First-principles data

Compound, Space group, System, experiment, Theory, Remark, Result
Sn3CSi, R3m, -, -, SevenNet-l3i5 (machine-learned potential), -, formation energy per atom 0.55 eV atom⁻¹
Sr2PbO4, P21/m, on the lattice of Sr2GeO4, "unstrained Sr2PbO4 (orthorhombic Pbam): band gap = 1.75 eV (powder, 300 K, UV-Vis diffuse reflectance)", revPBE0, -, calculated electronic band gap 4.25 eV
CdPbSn2Te4, P2/m, using the MgPbSn2Te4 cell parameters, -, DFT (r2SCAN), -, density of electronic states g(E) within roughly 0.2 eV on either side of the Fermi level 0.105 states/eV per atom
Ca5TeSe4, Immm, at 1.5 GPa, -, hybrid DFT (HSE06), -, calculated electronic band gap 2.53 eV
Au2GeSe3, Cc, -, -, MS2, -, orientationally averaged effective hole mass (harmonic average) 0.704 m_e
Pt6Zn2N, Fm-3m, using the Ni6Zn2N cell parameters, -, rev-vdW-DF2, -, density of electronic states g(E) within roughly 0.2 eV on either side of the Fermi level 0.484 states/eV per atom
Ca2YS3, P-3m1, -, -, AM05, -, density of electronic states g(E) within roughly 0.2 eV on either side of the Fermi level 0.214 states/eV per atom
NbPdGe, P-6m2, -, -, DFT (LDA), doubtful, average v_F 3.104 10⁵ m/s
Hf3TiRh4As4, P-43m, -, -, hybrid DFT (HSE06), -, calculated electronic band gap 1.38 eV
B5N2P2As, Imm2, -, -, DFT-PBEsol, -, V/N 9.4 Å^3/atom
IrZn6, Fm-3m, -, -, PET-MAD-S 1.6 (machine-learned potential), -, formation energy per atom -0.19 eV atom⁻¹
Co2ZrGe2, I4/mmm, -, -, DFT (LDA), -, formation energy per atom -0.55 eV atom⁻¹
Li2ZnSiS4, I-4, -, -, DFT (r2SCAN), -, formation energy per atom -1.19 eV atom⁻¹
TaRu3RhAl3, Amm2, -, -, DFT-PBEsol, -, bulk elastic modulus 237 GPa
La2ZnPtO6, R-3, -, -, DFT-PBEsol, -, electron effective mass m* 1.45 m_e
Sn2ZrS4Te2, P3m1, -, -, r2SCAN+rVV10, -, bulk elastic modulus 32 GPa